GGA-PBE predicts that BaGaGeH [P3m1, #156] has a minimum optical phonon frequency ω_min at the Γ point (imaginary modes negative) of 95.17 cm^-1.
GFN1-xTB (tight binding) gives ordered InP₀.₃₇₅As₀.₆₂₅ [Amm2, #38] a minimum optical phonon frequency ω_min at the Γ point (imaginary modes negative) of 14.81 cm^-1.
GGA-PBE gives BeAu₄O₆ [R3̄m, #166] (in the BeCu₄O₆ lattice) (remark: doubtful) a mean density of states in a window of roughly ±0.4 eV centred on EF of 0.382 states/eV per atom.
GGA-PBEsol gives CoNi₂Cu [P2/m, #10] ([010] axis strained uniaxially by -1.6%) a longest Ni–neighbour distance in the first coordination sphere of 2.483 Å and an average Poisson strain of 0.453 %.
LDA predicts that rhombohedral Sb [R-3m] has an atomic volume of 29.7 Å³/atom. Experimentally, it has a volume of 29.96 Å³/atom (4 K, diffraction).
LDA gives GaSBr [Pmmn, #59] ([010] axis strained uniaxially by -2.4%) an atomic volume of 21.9 Å³/atom.
vdW-DF-cx predicts that Li₂ZrWO₆ [R3, #146] has a formation energy of -2.76 eV/atom.
GGA-PBE gives Ti₅CoSb₂ [I4/mcm, #140] (biaxially strained by +3% in the (100) plane, cell otherwise fixed) a mean density of states in a window of roughly ±0.4 eV centred on EF of 1.359 states/eV per atom, a strain energy of 24.55 meV per atom and an average in-plane stress (tensile positive) of 6.846 GPa.
GGA-PBEsol gives ordered Sn₀.₅Ge₀.₅Se₀.₁₂₅Te₀.₈₇₅ [Cm, #8] (biaxial ε∥ = -0.75%, (100) plane) (remark: doubtful: the gap is so narrow that the bands may be crossed or inverted) a computed band-gap energy of 0.12 eV.
GGA-PBEsol gives ordered Mg₀.₂₅Zn₀.₇₅O [Pm, #6] (biaxial ε∥ = +0.75%, (010) plane) an atomic volume of 11.9 Å³/atom.
GGA-PBEsol gives a freestanding sheet of VSSe (biaxial in-plane strain ε = +1%) a mean density of states in a window of roughly ±0.2 eV centred on EF of 0.664 states/eV per atom, a spin polarization P close to the Fermi level of -6.60 %, a maximum local spin moment of 0.334 μB, a strain energy of 1.774 meV per atom and an avg. in-plane σ2D (tension > 0) of 0.996 N/m.
GGA-PBEsol predicts that germania [P6₂22, #180] (in the TiO₂ lattice) has a minimum optical phonon frequency ω_min at the Γ point (imaginary modes negative) of 88.15 cm^-1 and a one-third of the trace of the high-frequency dielectric tensor of 3.136. As measured, unstrained GeO2 (P42/mnm) has an electronic permittivity of 4.4 (along c).
GGA-PBEsol gives Pb2SSe [C2/m] a Debye temperature from elastic wave velocities of 217.1 K.
GGA-PBE gives LaCo₂B [P6₂22, #180] a unit-cell parameter a of 5.598 Å and a unit cell dimension c of 6.298 Å.
GGA-PBEsol gives W₂CoAl₅ [P4/mmm, #123] (uniaxial strain ∥ [100]: +1.5%, transverse dimensions constant) a nearest-neighbor distance averaged over all atoms of 2.662 Å, a smallest first-neighbour distance of tungsten of 2.662 Å and a longest W–neighbour distance in the first coordination sphere of 2.861 Å.
r²SCAN predicts that ordered Sn₀.₅Ge₀.₂₅Si₀.₂₅ [P4̄m2, #115] has a formation energy of 0.10 eV/atom.